When Tl2HfBr2I4 (C2/m) is calculated with DFT-r2SCAN, the energy of formation is -1.24 eV per atom.
We ran PET-OMat-S (machine-learned potential) on a magnesium atom occupying a silicon lattice site in full-Heusler MnFe2Si (substitution level 1/8) and found that its substitution energy is 2.41 eV.
We ran rVV10 on the (10-10) surface plane of Mg5Cu (P-62m) (film thickness 13.8 Å) (remark: doubtful: it includes the strain energy of another functional's geometry) and found that its surface energy is 0.89 J/m².
When Y2GaSnGe (P21/m) is calculated with SOGGA, the density of states within about 0.4 eV of the Fermi level is 0.533 states/eV per atom.
When the (100) surface plane of YFe4Ge2 (P42/mnm) (film thickness 10.7 Å) is calculated with DFT-PBEsol, the net moment is 0.64 μB per atom.
We ran DFT-PBEsol on a calcium atom occupying a vanadium lattice site in A15 V3Pd (4.17% Ca-doped) and found that its density of states within about 0.4 eV of the Fermi level is 1.241 states/eV per atom.
When Co2CuAgAl4 (C222) is calculated with DFT-r2SCAN, the mean distance from Ag to its 8 nearest neighbours is 2.552 Å.
When Sc2CoAl4Ge2 (I4/mmm) is calculated with DFT-r2SCAN, the density of states within about 0.2 eV of the Fermi level is 0.238 states/eV per atom.
When Rb3KC4O4 (Amm2) is calculated with DFT-HSE06, the mean distance from Rb to its 9 nearest neighbours is 3.010 Å.
We ran BEEF-vdW on InGaAl3Sb5 (Cm) and found that its calculated smallest direct gap is 0.716 eV.
We ran rVV10 on a sheet of PtSnMoS6 (P312) (2 layers) and found that its electron affinity is 5.57 eV.
When a neutral Au vacancy (next to 4 Ag and 8 Au) in VAu6Ag (P4/mmm) (32-atom cell) is calculated with DFT-r2SCAN, the density of states within about 0.4 eV of the Fermi level is 0.517 states/eV per atom, the net spin moment of the cell is 0.000 μB and the largest spin moment on one atom is 2.695 μB.
When a neutral vacant strontium site (site 2 of 2) in Sr3ScIn12 (P4/mmm) (32-atom supercell, referenced to the pure elements) is calculated with DFT-r2SCAN, the defect formation energy is 2.10 eV.
When the (010) surface of FrLi2As (Pmmn) (7.0 Å film) is calculated with BLYP, the electron affinity is 1.95 eV.
When V8Cr (I4/mmm) is calculated with HISS, the calculated band gap is 0.00 eV.
We ran DFT (LDA) on a neutral vacant sulfur site (site 2 of 3) in Zn8S3Se3Te2 (P3m1) (48-atom supercell, referenced to the pure elements) (remark: doubtful: it includes the strain energy of another functional's geometry) and found that its defect formation energy is 4.41 eV.
We ran PBEsol+SOC on the (110) surface of MnFeAs (F-43m) (5.7 Å film) (remark: doubtful) and found that its net moment is 0.62 μB per atom.
We ran M11 on a sulfur atom occupying a tellurium lattice site (3-fold site) in In2Te3 (Cm) (substitution level 1/21) and found that its calculated widest gap near the Fermi level is 5.246 eV and its calculated gap between filled and empty levels is 5.246 eV. When undoped In2Te3 (F-43m) is measured, the band gap is 1.0 eV (298 K).
When the (10-11) surface plane of MgBe2N2 (P-3m1) (film thickness 9.1 Å) is calculated with DFT-HSE06, the mean distance to the nearest neighbour is 1.814 Å, the distance between the film's outermost nuclei is 7.679 Å and the shortest distance between two atoms is 1.679 Å.
When a neutral vacant carbon site in V2W3CN4 (P3m1) (40-atom supercell, referenced to the pure elements) is calculated with DFT-PBEsol, the defect formation energy is 2.44 eV.
When a fluorine atom occupying a nitrogen lattice site in Ti4N (Pm-3m) (25% F-doped) is calculated with optB88-vdW, the density of states within about 0.4 eV of the Fermi level is 0.962 states/eV per atom.
When the (100) surface plane of MgLaZnIn2 (I-4m2) (film thickness 9.0 Å) is calculated with MS0, the density of states within about 0.2 eV of the Fermi level is 0.613 states/eV per atom.
We ran DFT-HSE06 on Pb2SeTe (I41/amd) and found that its calculated smallest direct gap is 0.818 eV. Measurements on PbSe0.5Te0.5 (alloy, Fm-3m) find a band gap of 0.3 eV (300 K, optical gap).
We ran r²SCAN+rVV10 on a neutral vacant nickel site (site 1 of 5) in FePt3Ni8 (P2/m) (24-atom supercell, referenced to the pure elements) and found that its defect formation energy is 1.62 eV.